{"formula": "In3AsS2", "sg": "#71", "xc": "DFT-PBEsol", "remark": "without LO-TO splitting", "highest optical phonon frequency at Γ [cm⁻¹]": 214}
{"formula": "Cd4HgSTe4", "sg": "#160", "xc": "PET-OMAD-S (machine-learned potential)", "remark": "without LO-TO splitting", "highest optical phonon frequency at Γ [cm⁻¹]": 262}
{"formula": "BaSr4Ca8", "sg": "#12", "xc": "DFT-r2SCAN", "remark": "without LO-TO splitting", "highest optical phonon frequency at Γ [cm⁻¹]": 140}
{"formula": "Mn3Si4", "sg": "I4/mmm", "xc": "DFT-PBEsol", "remark": "without LO-TO splitting", "highest optical phonon frequency at Γ [cm⁻¹]": 481}
{"formula": "TiW2CrN2", "sg": "#99", "xc": "DFT-PBEsol", "remark": "without LO-TO splitting", "highest optical phonon frequency at Γ [cm⁻¹]": 630}
{"formula": "CaAg2In", "sg": "#194", "xc": "DFT-PBEsol", "remark": "without LO-TO splitting", "highest optical phonon frequency at Γ [cm⁻¹]": 200}
{"formula": "Sr2Ag6In", "sg": "#164", "xc": "DFT-PBEsol", "remark": "without LO-TO splitting", "highest optical phonon frequency at Γ [cm⁻¹]": 160}
{"formula": "Hf2TiCrN4", "sg": "#119", "xc": "DFT-PBEsol", "remark": "without LO-TO splitting", "highest optical phonon frequency at Γ [cm⁻¹]": 564}
{"formula": "YPd2Au8", "sg": "#12", "xc": "PET-OMAD-S (machine-learned potential)", "remark": "without LO-TO splitting", "highest optical phonon frequency at Γ [cm⁻¹]": 194}
{"formula": "Hf4NiSi", "sg": "#124", "xc": "DFT-PBEsol", "remark": "without LO-TO splitting", "highest optical phonon frequency at Γ [cm⁻¹]": 342}
{"formula": "MoMn2Ga", "sg": "#225", "xc": "DFT-PBEsol", "remark": "without LO-TO splitting", "highest optical phonon frequency at Γ [cm⁻¹]": 262}
{"formula": "Pd3Au3Ag", "sg": "#176", "xc": "EAM (force field)", "remark": "without LO-TO splitting", "highest optical phonon frequency at Γ [cm⁻¹]": 175}
{"formula": "Ti4TaAl5", "sg": "P2/m", "xc": "PET-OMat-S (machine-learned potential)", "remark": "without LO-TO splitting", "highest optical phonon frequency at Γ [cm⁻¹]": 318}
{"formula": "CaWF6", "sg": "#225", "xc": "PET-MAD-S 1.6 (machine-learned potential)", "remark": "without LO-TO splitting", "highest optical phonon frequency at Γ [cm⁻¹]": 660}
{"formula": "YMoN3", "sg": "#26", "xc": "SevenNet-l3i5 (machine-learned potential)", "remark": "without LO-TO splitting", "highest optical phonon frequency at Γ [cm⁻¹]": 783}
{"formula": "Ti3Mo2Co", "sg": "#123", "xc": "MACE-MPA-0 (machine-learned potential)", "remark": "without LO-TO splitting", "highest optical phonon frequency at Γ [cm⁻¹]": 265}
{"formula": "LaTaN2O", "sg": "Pmc21", "xc": "MACE-MPA-0 (machine-learned potential)", "remark": "without LO-TO splitting", "highest optical phonon frequency at Γ [cm⁻¹]": 879}
{"formula": "Co2Ag3Cu", "sg": "#156", "xc": "DFT-r2SCAN", "remark": "without LO-TO splitting", "highest optical phonon frequency at Γ [cm⁻¹]": 237}
{"formula": "Fe2PtAu", "sg": "P4/mmm", "xc": "DFT-PBEsol", "remark": "without LO-TO splitting", "highest optical phonon frequency at Γ [cm⁻¹]": 248}
{"formula": "La8PtAu2", "sg": "#12", "xc": "DFT-PBEsol", "remark": "without LO-TO splitting", "highest optical phonon frequency at Γ [cm⁻¹]": 127}
{"formula": "Fe2Te", "sg": "#164", "xc": "DFT (LDA)", "remark": "without LO-TO splitting", "highest optical phonon frequency at Γ [cm⁻¹]": 327}
{"formula": "ordered CdS0.8Se0.2", "sg": "#82", "xc": "PET-MAD-S 1.6 (machine-learned potential)", "remark": "without LO-TO splitting", "highest optical phonon frequency at Γ [cm⁻¹]": 287}
{"formula": "Y2Ni6B", "sg": "Fm-3m", "xc": "DFT-PBEsol", "remark": "without LO-TO splitting", "highest optical phonon frequency at Γ [cm⁻¹]": 549}
{"formula": "Sr4Ag", "sg": "#87", "xc": "DFT-PBEsol", "remark": "without LO-TO splitting", "highest optical phonon frequency at Γ [cm⁻¹]": 112}
{"formula": "HfPt3Pd4", "sg": "#71", "xc": "DFT-PBEsol", "remark": "without LO-TO splitting", "highest optical phonon frequency at Γ [cm⁻¹]": 205}
{"formula": "Y5GeTe4", "sg": "#87", "xc": "DFT-PBEsol", "remark": "without LO-TO splitting", "highest optical phonon frequency at Γ [cm⁻¹]": 211}
{"formula": "Ag2Cu7", "sg": "#71", "xc": "DFT-PBEsol", "remark": "without LO-TO splitting", "highest optical phonon frequency at Γ [cm⁻¹]": 252}
{"formula": "CuCdGaS3", "sg": "#8", "xc": "PET-OMat-S (machine-learned potential)", "remark": "without LO-TO splitting", "highest optical phonon frequency at Γ [cm⁻¹]": 350}
{"formula": "GeGaSbSe", "sg": "#156", "xc": "rVV10", "remark": "doubtful: it relaxed to a cell whose proportions differ from the given one's by over 8%; without LO-TO splitting", "highest optical phonon frequency at Γ [cm⁻¹]": 266}
{"formula": "TiNiCuAl", "sg": "F-43m", "xc": "EAM (force field)", "remark": "without LO-TO splitting", "highest optical phonon frequency at Γ [cm⁻¹]": 252}
{"formula": "Pb4SnSe5", "sg": "#12", "xc": "PET-MAD-S 1.6 (machine-learned potential)", "remark": "without LO-TO splitting", "highest optical phonon frequency at Γ [cm⁻¹]": 131, "measured": "Pb0.8Sn0.2Se (alloy, Fm-3m): highest zone-centre phonon 49 cm⁻¹ (film, 300 K, infrared reflectance)"}
{"formula": "HfTi3As2P2", "sg": "#156", "xc": "PET-MAD-S 1.6 (machine-learned potential)", "remark": "without LO-TO splitting", "highest optical phonon frequency at Γ [cm⁻¹]": 398}